Calculated properties

In the lab, unstrained Co2B (Al2Cu type, I4/mcm) shows a saturation moment per atom of 0.507 μB (bulk magnetic measurements). Co2B (I4/mcm) (+2.4% biaxial strain in the (001) plane) was studied in HSE06, where its net magnetic moment equals 1.1 μB/atom.

Within optB86b-vdW+SOC, PuPt2 (Fd-3m) is found to have a net magnetic moment of 1.6 μB/atom.

When unstrained CdCr2Se4 (spinel, Fd-3m) is measured, the saturation moment per atom is 0.854 μB. cubic CdCr2Se4 (Fd-3m, No. 227) (in the CdCr2S4 lattice) was studied in HSE03, where its net magnetic moment equals 0.9 μB/atom.

TiN (P-6m2) was studied in MS2, where its net magnetic moment equals 0.3 μB/atom.

Within HSE06, trigonal Pt2Se5Te3V2 (P3m1, No. 156) is found to have a net magnetic moment of 0.2 μB/atom.

hexagonal Re2Se3Te (P-6m2, No. 187) was studied in TASK, where its net magnetic moment equals 0.3 μB/atom.

MnAu5 (Cmmm) was studied in LAK, where its net magnetic moment equals 0.7 μB/atom.

Within r²SCAN+rVV10, rhombohedral Cr5Fe3Mn3Si5 (R3m, No. 160) (-1.5% (0001) biaxial strain) (remark: doubtful) is found to have a net magnetic moment of 0.2 μB/atom.

Within HSE06, rhombohedral F6KRu (R-3, No. 148) is found to have a net magnetic moment of 0.4 μB/atom.

Experimentally, unstrained CoFe (CuZn type, Pm-3m) has a saturation moment per atom of 2.35 μB (0 K, ordered state). Within HSEsol, CsCl-type CoFe (+4.5% biaxial strain parallel to (110), zero out-of-plane strain) is found to have a net magnetic moment of 2.5 μB/atom.

When unstrained AlCoMn2 (F-43m) is measured, the saturation moment per atom is 0.4825 μB (polycrystal, spontaneous magnetisation from isotherms at 2 K up to 10 T). cubic AlCoMn2 (F-43m, No. 216) (+1.5% biaxial strain parallel to (110), zero out-of-plane strain) was studied in N12 (remark: doubtful), where its net magnetic moment equals 0.5 μB/atom.

MgMnTeO6 (P312) (at 8 GPa) was studied in HSE06 (remark: not the ground state), where its net magnetic moment equals 0.3 μB/atom.

Within PBEsol, Gd3Se2F4 (I4/mmm) is found to have a net magnetic moment of 2.3 μB/atom.

tetragonal CoCu3Pt4 (I4/mmm, No. 139) was studied in HSE06, where its net magnetic moment equals 0.0 μB/atom.

cubic Co2GeRe (Fm-3m, No. 225) (in the MnCo2Ge lattice) was studied in LDA, where its net magnetic moment equals 0.2 μB/atom.

monoclinic Ag2Co3Cu (C2/m, No. 12) (in the Co3Pt2Cu lattice) was studied in r2SCAN, where its net magnetic moment equals 0.9 μB/atom.

Within r2SCAN, tetragonal OPrS2Sc (P4/nmm, No. 129) (remark: doubtful: the cell isn't fully relaxed) is found to have a net magnetic moment of 0.4 μB/atom.

Fe11Si (Cmmm) (spins ferromagnetic) was studied in OFR2, where its net magnetic moment equals 2.0 μB/atom.

Within WC, Ti2CrRu (Fm-3m) is found to have a net magnetic moment of 0.4 μB/atom.

tetragonal CoNi5 (P4/mmm, No. 123) (+0.5% (001) biaxial strain) was studied in PBEsol, where its net magnetic moment equals 0.8 μB/atom.

tetragonal CuIn3Nd (I4mm, No. 107) was studied in PBEsol+SOC, where its net magnetic moment equals 0.7 μB/atom.

tetragonal CuFeRh (P4/nmm, No. 129) (in the FeRhPd lattice) was studied in PBEsol, where its net magnetic moment equals 0.9 μB/atom.

orthorhombic CoMn2Si3 (Cmmm, No. 65) was studied in PBEsol (remark: not the ground state), where its net magnetic moment equals 0.7 μB/atom.

Within HSE06, Be5Fe (F-43m) (+3% uniaxial strain along [001]) is found to have a net magnetic moment of 0.4 μB/atom.